Simulation summary

LDA predicts that TiAu4 (C2/m) has a computed band gap of 0.0 eV.
HSE06 predicts that Ba3Mn2FeO9 (P3m1) has a computed band gap of 0.0 eV.
HSE06 predicts that PuPt2Si2 (P4/nmm) (remark: not the ground state) has a computed band gap of 0.0 eV.
LDA gives Ca2CrP3 (P-1) a computed band gap of 0.0 eV.
HSE06 predicts that PbAg2SnS4 (I222) (starting geometry I222, variant 1) has a computed band gap of 1.4 eV.
PBEsol gives C19H15NO6S4 (P-1) a computed band gap of 0.8 eV.
LDA gives PbHfO3 (Ima2) (+3% shear strain between [001] and [010]) a computed band gap of 1.7 eV. As measured, unstrained PbHfO3 (perovskite, Pbam) has a band gap of 3.4 eV (optical measurement).
HSE06 gives Mg2Hg3Se4Te (Imm2) a computed band gap of 0.7 eV.
TASK predicts that SrPtPb (P213) (+3% biaxial strain in the (001) plane) has a computed band gap of 0.0 eV.
AM05 gives Ru5Mo3 (P4/mmm) a computed band gap of 0.0 eV.
LDA gives C3H7NO2 (P-1) (under an applied pressure of 1 GPa) a computed band gap of 5.3 eV.
HSE06 gives RhPt2Cu4Ni (I4/mmm) (under biaxial strain of -1.5% in the (001) plane, other dimensions fixed) a computed band gap of 0.0 eV.
PBEsol gives Zr2Sn2S7Se (Cm) a computed band gap of 0.2 eV.
PBEsol+D3 gives LaAlP2O6 (R-3m) (under an applied pressure of 10 GPa) a computed band gap of 2.9 eV.
r²SCAN+SOC predicts that LiYRhSb (F-43m) has a computed band gap of 0.9 eV.
r2SCAN predicts that V3Mn2ReCo3Pt3 (P-1) (-1.5% equibiaxial strain in (100)) (remark: doubtful) has a computed band gap of 0.0 eV.